Computed values

| formula | observed | method | lattice parameter a [angstrom] | lattice parameter b [angstrom] | lattice parameter c [angstrom] | ρ_calc [g/cc] | mean nearest-neighbour distance [angstrom] |
|---|---|---|---|---|---|---|---|
| Mn2AlB2 MAB phase | a = 2.922, b = 11.072, c = 2.897 Å (powder XRD, on the paper's own axes) | GGA-PBEsol | 2.877 | 11.03 | 2.807 | 5.910 | 1.997 |